Calculated properties

GGA-PBEsol run on cubic TiSrO₃ (#221), +4.5% biaxial strain in the (001) plane, other dimensions held (remark: without LO-TO splitting) finished: top zone-centre optical mode = 482 1/cm [lab value: unstrained TiSrO3 (cubic perovskite, Pm-3m): highest zone-centre phonon = 546 cm⁻¹ (earlier experimental reports)]